First-principles data

GGA-PBE gives rocksalt MgO (001) (8.5 Å thick film) a calculated band-gap energy of 3.52 eV. In the lab, bulk MgO (rock-salt, Fm-3m) shows a band gap of 7.8 eV (approximate).
GGA-PBE predicts that beta-NaAlO2 (010) (10.6 Å thick film) has a calculated band-gap energy of 3.03 eV.
HSEsol predicts that alpha-quartz SiO2 (P3221, trigonal) has a calculated band-gap energy of 7.34 eV. In experiments on SiO2 (P3221), the band gap is 8.9 eV (hexagonal, direct).
HSE06@PBE predicts that hexagonal ZnS (11-20) (7.7 Å thick film) has a calculated band-gap energy of 3.76 eV. As measured, bulk ZnS (2H, P63mc) has a band gap of 3.91 eV (2 K, gap at Gamma).
PW91 predicts that orthorhombic FeCoPd2 (110) (Pmmm, orthorhombic) (6.6 Å thick film) has a calculated band-gap energy of 0.00 eV.
WC gives rocksalt LuBi (001) (Fm-3m, cubic) (12.3 Å thick film) a calculated band-gap energy of 0.00 eV. Experiment gives bulk LuBi (Fm-3m) a band gap of 0 eV (metallic, no gap).
GGA-PBEsol predicts that monoclinic Pb3Sn2S5 (010) (C2/m, monoclinic) (4.2 Å thick film) has a calculated band-gap energy of 1.56 eV.
SCAN predicts that monoclinic InGaAlSbAs2 (C2, monoclinic) has a calculated band-gap energy of 0.45 eV.